crystal & space group & case & method & remark & result & expt. \\
\hline
cubic dititanium carbide & - & - & PET-OMat-S (machine-learned potential) & - & average volume per atom 13.4 Å³ per atom & - \\
rhombohedral ordered Ga$_{0.125}$Al$_{0.875}$P & R3m, no. 160 & biaxial ε$_∥$ = +2%, (11$\bar{2}$0) plane & LDA & - & theoretical band gap 1.28 eV & - \\
trigonal ordered Cd$_{0.5}$Zn$_{0.5}$S & P3m1, no. 156 & biaxial ε$_∥$ = +2.4%, (10$\bar{1}$0) plane & mBJ & - & effective mass of electrons 0.30 mₑ & - \\
tetragonal lanthanum aluminium oxide & I4/mcm, no. 140 & - & SevenNet-0 (machine-learned potential) & - & average volume per atom 11.1 Å³ per atom & LaAlO3 (Pm-3m): volume 11.11 Å³/atom (diffraction) \\
orthorhombic NbSi$_6$Ta$_2$ & C222, no. 21 & +2.4% strain along the [010] axis, no transverse cell relaxation & LDA & - & density of electronic states g(E) within roughly 0.2 eV on either side of the Fermi level 0.345 states/eV per atom & - \\
tetragonal PbTiO3 & P4mm & - & PBEsol & without LO-TO splitting & highest phonon wavenumber at q = 0 (without LO–TO splitting) 653 cm-1 & highest zone-centre phonon 794 cm⁻¹ (tetragonal, single crystal, A1(LO3) mode, Raman) \\
trigonal Fe$_2$Ni$_3$ & P$\bar{3}$m1, no. 164 & biaxial ε$_∥$ = -1.5%, (0001) plane & PBE & - & relative change in the (0001) interplanar spacing 0.820 % & - \\
tetragonal CoNi$_4$Si$_{10}$ & I4/mmm, no. 139 & biaxial ε$_∥$ = +1%, (001) plane & PET-OMat-S (machine-learned potential) & - & average volume per atom 13.2 Å³ per atom & - \\
tetragonal Bi$_2$InTl & P4/mmm, no. 123 & - & PBEsol & doubtful: the k-mesh, or the interpolation on it, may be too coarse & density of electronic states g(E) within roughly 0.2 eV on either side of the Fermi level 0.501 states/eV per atom; average Fermi velocity 6.503 10⁵ m/s & - \\
hexagonal N$_5$Ta$_4$Zr & P$\bar{6}$m2, no. 187 & - & r²SCAN & - & E$_f$ -1.38 eV/atom & - \\
GeSiN2O & Cc & - & r²SCAN & doubtful & hole effective mass (harmonic mean over directions) 5.184 mₑ & - \\
tetragonal FeNi$_3$PtRu$_3$ & P$\bar{4}$m2, no. 115 & - & PBE & - & total magnetic moment per atom 0.35 μ_B/atom & - \\
hexagonal close-packed zinc metal & - & +2% strain along the [0001] axis, no transverse cell relaxation & LDA & - & density of electronic states g(E) within roughly 0.2 eV on either side of the Fermi level 0.194 states/eV per atom & - \\
tetragonal BiGaGeTe$_4$ & I$\bar{4}$m2, no. 119 & - & PET-OMat-S (machine-learned potential) & - & average volume per atom 32.0 Å³ per atom & - \\
rhombohedral AsBiLuY & R3m, no. 160 & - & WC & - & density of electronic states g(E) within roughly 0.2 eV on either side of the Fermi level 0.186 states/eV per atom; average Fermi velocity 6.658 10⁵ m/s & - \\
tetragonal Al$_2$FeLa$_3$O$_9$ & P4/mmm, no. 123 & - & CHGNet 0.3.0 (machine-learned potential) & - & lowest q = 0 optical phonon frequency ν$_{opt}$ (minus sign if imaginary) -96.95 cm-1 & - \\
tetragonal AlNbO$_6$Pb$_2$ & P4/mmm, no. 123 & biaxial ε$_∥$ = -1%, (100) plane & PBE & - & strain energy per atom 2.775 meV per atom; mean biaxial stress (tension positive) -3.342 GPa & - \\
trigonal AlAsGa$_2$N$_2$ & P3m1, no. 156 & +2.4% [11$\bar{2}$0] uniaxial strain & PBE & - & theoretical band gap 0.00 eV & - \\
hexagonal magnesium telluride & P6$_3$mc, no. 186 & P = 4.5 GPa & PBE & - & hole effective mass (harmonic mean over directions) 0.470 mₑ & - \\
NbAsI & Cm & - & PBE & - & average volume per atom 25.8 Å³ per atom & - \\
hexagonal ordered AlSe$_{0.5}$S$_{0.5}$ & P$\bar{6}$m2, no. 187 & +2.4% equibiaxial strain in (0001), other strain components zero & LDA & - & theoretical band gap 1.03 eV & - \\
wurtzite zinc monosulfide & - & - & r²SCAN & - & lowest q = 0 optical phonon frequency ν$_{opt}$ (minus sign if imaginary) 71.85 cm-1; average high-frequency dielectric constant 5.381; zero-frequency electronic refractive index (directional average) 2.320; refractive index difference n$_e$ − n$_o$ 0.024 & ZnS (phase not stated): electronic permittivity 5.1 (from n squared), refractive index 2.356 (Ag-activated); ZnS (wurtzite, P63mc): size of the birefringence 0.004 (single crystal, at 1400 nm) \\
TiMoN2 & R-3m & - & PBE & - & density of electronic states g(E) within roughly 0.2 eV on either side of the Fermi level 0.563 states/eV per atom; average Fermi velocity 5.150 10⁵ m/s & - \\
rock-salt gallium mononitride & Fm$\bar{3}$m, no. 225 & - & PBE & - & Poisson's ratio (Voigt–Reuss–Hill average) 0.226; polycrystalline longitudinal elastic wave velocity v$_l$ 7.432 km s⁻¹; transverse elastic wave velocity in the polycrystal 4.422 km s⁻¹; Debye temperature from elastic constants 682.2 K & GaN (P63mc): Poisson's ratio 0.255 (isotropic average of measured elastic constants), transverse speed of sound 4.444 km/s (single crystal, average of measured single-crystal elastic constants), Debye temperature 600 K (298 K); GaN (wurtzite, P63mc): longitudinal speed of sound 8 km/s \\